DFT results

Within DFT-PBEsol, HfSi2O6 in C222 (at 3 GPa) is found to have an average volume per atom of 16.5 Å³ per atom.
W$_{3}$MoS$_{2}$Se$_{6}$ in P3m1, trigonal (-1.6% biaxial strain parallel to (0001)) was studied in CHGNet 0.3.0+D3(BJ) (machine-learned potential), where its average volume per atom equals 19.0 Å³ per atom.
ordered Cd$_{0.5}$Hg$_{0.5}$Te in P3m1, trigonal (under 4 GPa) was studied in DFT-PBEsol, where its average volume per atom equals 31.6 Å³ per atom.
Within rev-vdW-DF2, Sn$_{4}$C$_{3}$Ge in Amm2, orthorhombic is found to have an average volume per atom of 19.9 Å³ per atom.
Within PBEsol+D3(BJ), ordered Mg$_{0.75}$Zn$_{0.25}$O in Cmmm, orthorhombic is found to have an average volume per atom of 9.3 Å³ per atom.
Within MS2, L12 Pt$_{3}$Zn is found to have an average volume per atom of 14.4 Å³ per atom. Experiment gives Pt3Zn (Pm-3m) a volume of 14.75 Å³/atom (diffraction).
SnSiC2 in P63mc (-0.5% uniaxial strain along [0001]) was studied in DFT-PBE, where its average volume per atom equals 13.3 Å³ per atom.
Within DFT-PBEsol, CoNiTi2O6 in R3 is found to have an average volume per atom of 9.9 Å³ per atom.
Within EAM (force field), CuAl in P$\bar{6}$m2, hexagonal (uniaxial [0001] strain of -2.25%) is found to have an average volume per atom of 12.7 Å³ per atom. In the lab, unstrained CuAl (C2/m) shows a volume of 14.03 Å³/atom (diffraction).
Within DFT-r2SCAN, α-PbO2-type TiO$_{2}$ is found to have an average volume per atom of 10.3 Å³ per atom. Experiment gives TiO2 (P42/mnm) a volume of 10.39 Å³/atom (diffraction).
Within PET-MAD-S 1.6 (machine-learned potential), Au$_{4}$Pb$_{2}$P$_{3}$Sb in Cm, monoclinic (uniaxial [100] strain of -2%) is found to have an average volume per atom of 23.4 Å³ per atom.
BaSrHfSnO$_{6}$ in F$\bar{4}$3m, cubic was studied in SCAN, where its average volume per atom equals 13.8 Å³ per atom.